DFT results

With PW91, we obtain for a (11-20)-oriented film of GaAlN$_2$ (about 8 Å thick, with Y for the outermost Al) a calculated band gap of 1.74 eV.

Calculations on a (11-20)-oriented HgCd$_2$ZnO$_4$ surface in #156 (3.5 Å film) with vdW-DF2 yield a calculated band gap of 1.27 eV.

Calculations on Rb$_2$Cu$_2$Ti$_2$PN$_3$ in #42 with PBEsol yield a calculated band gap of 0.59 eV.

Calculations on B8 MgTe with HSE06 yield a calculated band gap of 1.53 eV. As measured, MgTe (phase not stated) has a band gap of 3.6 eV.

With WC, we obtain for the (100) surface of LiCoPO4 in I-4 (9.5 Å film) (remark: doubtful) a calculated band gap of 0.38 eV. In the lab, bulk LiCoPO4 (Pnma) shows an optical gap of 4.6 eV (powder, main absorption edge in diffuse reflectance).

With HSE06@PBE, we obtain for Ge$_2$N$_2$O in #36 a calculated band gap of 3.84 eV.

Calculations on a 2D sheet of Sb$_2$OTe$_2$ in #12 (2 layers) with PBE+D3(BJ) yield a calculated band gap of 0.39 eV.

With LDA, we obtain for a (110)-oriented film of PdAu (about 10 Å thick ({100} on the underlying cubic axes), with Pt for the outermost Au) a calculated band gap of 0.00 eV.